Simulation summary

compound & symmetry & case & measured & method & remark & result \\
\hline
TiPt2Al5 & P2/m & - & - & MACE-MPA-0 (machine-learned potential) & - & shear modulus (Hill average) 47.28 GPa; Young's modulus (Hill average) 127.3 GPa; Poisson's ratio (Hill average) 0.347; longitudinal speed of sound in a polycrystal 5.053 km/s; transverse speed of sound in a polycrystal 2.448 km/s; elastic Debye temperature 331.6 K \\
C15 ZrZn2 & No. 227 & - & volume = 16.86 Å³/atom (diffraction) & MACE-MPA-0 (machine-learned potential) & - & volume 17 Å³/atom \\
HfZrSe4 & P2/m & on the lattice of ZrTiSe4 & - & r2SCAN+rVV10 & - & calculated smallest direct gap 0.574 eV \\
In2GeSTe2 & No. 156 & - & - & PET-MAD-S 1.6 (machine-learned potential) & - & shear modulus (Hill average) 17.47 GPa; Young's modulus (Hill average) 43.93 GPa; elastic constant C11 74.43 GPa; elastic constant C12 28.73 GPa; elastic constant C13 22.30 GPa; elastic constant C33 24.89 GPa \\
AuInSTe & No. 160 & - & - & optB88-vdW & doubtful & mean Fermi velocity 3.236 10⁵ m/s \\
RhNiAl & P3m1 & - & - & DFT (PBEsol) & doubtful & magnetic moment 0.1 μB/atom \\
CoPt2Ni9 & No. 123 & -1.6% [100] uniaxial strain & - & r2SCAN meta-GGA & - & lattice constant c 10.70 Å; density 11.82 g/cm³; mean distance to the nearest neighbour 2.482 Å; shortest distance from Pt to its first shell of neighbours 2.533 Å; longest distance from Pt to its first shell of neighbours 2.588 Å; mean transverse strain 0.613 % \\
NaCu3Se2 & R-3m & on the lattice of NaCu3Te2 & - & r2SCAN meta-GGA & - & mean distance to the nearest neighbour 2.629 Å; mean distance from the Se site to its 4 nearest neighbours 2.613 Å \\